formula & space group & case & functional & remark & atomic volume [Å³ per atom] & observed \\
\hline
PbMnCl6 & Pmma & - & DFT (LDA) & - & 24 & - \\
Fe2Co & R32 & -1.5% biaxial strain in the (0001) plane & MEAM (force field) & - & 11 & - \\
Ca2SbI & P3m1 & - & PET-OMat-S (machine-learned potential) & - & 40 & - \\
W2MoN3 & P3m1 & under biaxial strain of -2% in the (0001) plane & AM05 & - & 11 & - \\
Hf5WCN5 & P3m1 & at p = 8 GPa & DFT-PBE & - & 11 & - \\
Co2MnTi & Fm-3m & - & DFT-PBEsol & - & 12 & - \\
Ti2TaCo3 & Cm & - & DFT-PBEsol & - & 13 & - \\
NaTiNBr & R3m & +3% biaxial strain in the (0001) plane & MACE-MPA-0 (machine-learned potential) & - & 17 & - \\
H-LaBO3 & P21/m & - & MACE-MPA-0 (machine-learned potential) & - & 13 & volume = 12.86 Å³/atom (diffraction) \\
HfNb3O8 & Immm & - & DFT-PBE & - & 12 & - \\
Mn3Co3S8 & R-3m & under biaxial strain of +1.2% in the (0001) plane & MACE-MPA-0 (machine-learned potential) & - & 16 & - \\
CuO & P42/mmc & under biaxial strain of -2.4% in the (001) plane & SevenNet-l3i5 (machine-learned potential) & - & 11 & unstrained CuO (C2/c): volume = 9.85 Å³/atom (diffraction) \\
wurtzite GaSb & P63mc & - & DFT-PBEsol & - & 28 & - \\
Ge3C & C2/m & under biaxial strain of -2% in the (010) plane & SevenNet-0 (machine-learned potential) & - & 17 & - \\
ordered In1.5Al0.5O3 & R3 & - & DFT-PBE & - & 12 & - \\
rutile VO2 & - & - & PET-OMat-S (machine-learned potential) & doubtful: it relaxed to a cell whose proportions differ from the given one's by over 8% & 10 & volume = 9.77 Å³/atom (diffraction) \\
CoPt3Ge4 & Pm & - & DFT-PBE & - & 16 & - \\
Mn2GaAlO5 & P63/mmc & - & PBE+U & - & 12 & - \\
LaGaO3 & Imma & - & DFT-PBEsol & - & 12 & LaGaO3 (Pnma): volume = 11.78 Å³/atom (diffraction) \\
Ti3CoAl2C & Fd-3m & - & DFT-PBE & - & 13 & - \\
α-AlAsO4 & - & - & DFT-PBEsol & - & 14 & volume = 13.61 Å³/atom (173 K, diffraction) \\
CsCl-type RuSi & Pm-3m & +1.5% biaxial strain in the (110) plane & DFT-PBEsol & - & 13 & - \\
NaTaO3 & Pnma & - & DFT (r2SCAN) & - & 13 & volume = 12.54 Å³/atom (diffraction) \\
ordered Sn0.125Si0.875C & R3m & -0.5% [0001] uniaxial strain & DFT-PBE & - & 11 & - \\
In2Al2SbAs3 & Pm & - & DFT (LDA) & - & 26 & - \\
pyrochlore La2Ti2O7 & Fd-3m & - & PET-OMAD-S+D3(BJ) (machine-learned potential) & - & 13 & La2Ti2O7 (P21): volume = 12.65 Å³/atom (diffraction) \\
Ba3SrNb2O9 & P-3m1 & under biaxial strain of +3% in the (0001) plane & DFT (LDA) & - & 15 & unstrained Ba3SrNb2O9 (P63/mmc): volume = 16.33 Å³/atom (diffraction) \\
NbTi3Si8 & Pmm2 & +1% [100] uniaxial strain & PET-OMat-S (machine-learned potential) & - & 15 & - \\
Pd2GeIn & C222 & at p = 2.5 GPa & PET-MAD-S 1.6 (machine-learned potential) & - & 17 & - \\
Ir5Ni3Ge4 & Pmm2 & at p = 6 GPa & DFT (r2SCAN) & - & 13 & - \\
AuIn2 & R3m & +0.75% [0001] uniaxial strain & DFT-PBE & - & 25 & unstrained AuIn2 (Fm-3m): volume = 22.91 Å³/atom (diffraction) \\
Fe2Co5Pt3 & P3m1 & - & EAM (force field) & - & 13 & - \\